SrNiPt [P63/mmc] by r2SCAN => incompressibility 84 GPa
perovskite CsCaH₃ by r2SCAN => incompressibility 25 GPa
spinel MnFe₂O₄ [Fd-3m, No. 227] by r²SCAN+U => incompressibility 172 GPa; vs lab value: bulk modulus = 185 GPa (spinel)
K2PbF4 [Pbam] by r2SCAN => incompressibility 33 GPa
Ti₃VC₃ [Cmcm, No. 63] by r2SCAN => incompressibility 214 GPa
Zr₂FePd₉ [P4/mmm, No. 123] by r2SCAN => incompressibility 185 GPa
Mg₆Rh₅Zn [Immm, No. 71] by r2SCAN => incompressibility 116 GPa
CsV3O8 [P21/m] by r2SCAN => incompressibility 32 GPa
SrRuF₆ [P-1, No. 2] by r2SCAN => incompressibility 51 GPa
B20 MnGe by r2SCAN => incompressibility 78 GPa; vs lab value: bulk modulus = 106 GPa (cubic B20, powder, neutron diffraction under pressure)
AgScZrSe₄ [Imma, No. 74] by r²SCAN+rVV10 => incompressibility 68 GPa
LaNiAuGe₂ [P4/nmm, No. 129] by r2SCAN => incompressibility 115 GPa
CuSnSb [F-43m, No. 216] by r2SCAN => incompressibility 70 GPa
Zr4IrPt [P4/mcc] by r2SCAN => incompressibility 142 GPa
InTe [R3m, No. 160] by r²SCAN+rVV10 => incompressibility 23 GPa; vs lab value: InTe (I4/mcm): bulk modulus = 28.7 GPa (high-pressure diffraction)
MgNiAl4O8 [R3m] by r²SCAN+U => incompressibility 208 GPa
PtTi₃S₈ [R-3m, No. 166] by r²SCAN+rVV10 => incompressibility 38 GPa
NbO2 [I41/a] by r2SCAN => incompressibility 229 GPa; vs lab value: NbO2 (tetragonal, I41/a): bulk modulus = 235.8 GPa (298 K, adiabatic, Hill average from single-crystal constants, ultrasonic pulse)
PdCu2Zn5 [I4/mmm] by r2SCAN => incompressibility 133 GPa
K₃GaSe₃ [P2₁/c, No. 14] by r²SCAN+rVV10 => incompressibility 20 GPa
MgFeGa₄O₈ [Cm, No. 8] by r²SCAN+U => incompressibility 189 GPa
Mg2FeRuGe2 [Ibam] by r2SCAN => incompressibility 96 GPa
YRhIr [Imma, No. 74] by r2SCAN => incompressibility 191 GPa
Fe₃Co₂Ir₃ [Pmmm, No. 47] by r2SCAN => incompressibility 234 GPa